First-principles data

[r2SCAN+U] FeLiBO3 [P6_3/m]: calculated band gap = 3.52 eV
[r2SCAN meta-GGA] PtBaSi [P2_13]: calculated band gap = 0.00 eV
[r2SCAN+rVV10] B4SeS3 [Pm]: calculated band gap = 2.14 eV
[r2SCANh] β-NaFeO2-type GaLiS2: calculated band gap = 4.32 eV; vs experimental value: band gap = 4.15 eV (orthorhombic Pna21, single crystal, optical absorption)